HSE06+D3 run on vacancy-ordered double perovskite SnCs2I6 finished: calculated least direct gap = 0.77 eV
PBE+D3 run on Cr2SiO4 [Fddd] (remark: D3 may have made this false) finished: calculated least direct gap = 1.79 eV
PBE0 run on monoclinic NaH3Se2O6 [P21/c, No. 14], on the r2SCAN structure finished: calculated least direct gap = 6.73 eV [observed: optical gap = 4.95 eV (α, single crystal, 293 K, optical absorption edge)]
an optimally tuned hybrid with spin-orbit coupling run on hexagonal Bi3TeO9B [P63, No. 173], on the r2SCAN structure finished: calculated least direct gap = 4.12 eV
MS2 run on cubic MgS [F-43m, No. 216] finished: calculated least direct gap = 4.18 eV
PBE0 run on monoclinic Ca5B3O9F [Cm, No. 8], on the r2SCAN structure finished: calculated least direct gap = 6.78 eV
PBE0 run on CdCl2-type NiI2 [R-3m, No. 166] finished: calculated least direct gap = 3.26 eV [observed: NiI2 (P-3m1): band gap = 1.76 eV (film, 2 layers, 2 K, scanning tunnelling spectroscopy)]
PBE run on zinc-blende BeTe finished: calculated least direct gap = 3.64 eV [observed: smallest direct gap = 4.2 eV]
r2SCAN0 run on Ag5SbS4 [Cmc21], on the r2SCAN structure finished: calculated least direct gap = 2.51 eV [observed: band gap = 1.62 eV (stephanite, powder, diffuse reflectance spectroscopy)]
LC-ωPBE run on ZnTe, on the r2SCAN+rVV10 structure finished: calculated least direct gap = 6.73 eV [observed: band gap = 2.2 eV (cubic, 298 K)]
an optimally tuned hybrid with spin-orbit coupling run on delta-Y2S3 [P21/m], on the r2SCAN structure finished: calculated least direct gap = 2.88 eV [observed: band gap = 2.58 eV (monoclinic)]
mBJ run on K2ZnSn2Se6 [P4/ncc], on the r2SCAN+rVV10 structure finished: calculated least direct gap = 2.26 eV
QSGW run on SrSeO4 [P21/c], on the r2SCAN structure finished: calculated least direct gap = 8.78 eV
HSE06+D3 run on cubic TiCu3LiS4 [P-43m, No. 215] finished: calculated least direct gap = 3.06 eV
revPBE run on Rb2In2(Te4O10)(TeO3)2 [P-1] finished: calculated least direct gap = 3.12 eV
optB86b-vdW run on wurtzite BeO [P63mc, No. 186] finished: calculated least direct gap = 7.62 eV [observed: band gap = 10.6 eV (wurtzite)]
r2SCAN with spin-orbit coupling run on orthorhombic PbVO5SeF [Pbca, No. 61], on the r2SCAN structure finished: calculated least direct gap = 2.98 eV
evGW0 run on tetragonal TiAg2Cs2S4 [P42/mcm, No. 132], on the r2SCAN+rVV10 structure finished: calculated least direct gap = 3.69 eV
r2SCAN run on K2Ca(CO3)2 [R-3m] finished: calculated least direct gap = 5.14 eV
G0W0@PBE run on molybdite (MoO3), on the r2SCAN+rVV10 structure finished: calculated least direct gap = 4.49 eV [observed: MoO3 (orthorhombic alpha-MoO3, Pnma): smallest direct gap = 3.2 eV (nanostructure, diffuse reflectance spectroscopy)]
evGW0 run on antimonselite (Sb2Se3), on the r2SCAN+rVV10 structure finished: calculated least direct gap = 1.52 eV [observed: smallest direct gap = 1.22 eV]
HLE17 run on tetragonal spinel Mn3O4, on the r2SCAN+U structure finished: calculated least direct gap = 1.14 eV
TASK run on tetragonal scheelite VBiO4, on the r2SCAN structure finished: calculated least direct gap = 2.83 eV
BLYP run on orthorhombic PdK2Se10 [Pbam, No. 55] (remark: it relaxed far from the starting structure) finished: calculated least direct gap = 1.20 eV
r2SCANh run on monoclinic TeCl4 [C2/c, No. 15] finished: calculated least direct gap = 4.02 eV
RPBE run on monoclinic OsO4 [C2/c, No. 15] finished: calculated least direct gap = 3.71 eV
evGW0 run on cubic K2Te [Fm-3m, No. 225], on the r2SCAN+rVV10 structure finished: calculated least direct gap = 4.32 eV
r2SCAN0 run on lead hexaferrite (Fe12PbO19) finished: calculated least direct gap = 4.52 eV
PBE0 run on wulfenite (MoPbO4) finished: calculated least direct gap = 4.83 eV
B3LYP run on monoclinic TaCl4 [C2/m, No. 12] finished: calculated least direct gap = 2.73 eV
HSE06 with spin-orbit coupling run on monoclinic SnCs2P2Se6 [P21/c, No. 14], on the r2SCAN+rVV10 structure finished: calculated least direct gap = 2.69 eV [observed: band gap = 2.06 eV (monoclinic)]
optB86b-vdW run on ZnIn2Te4 [I-4] finished: calculated least direct gap = 0.81 eV [observed: smallest direct gap = 1.87 eV (reflectivity)]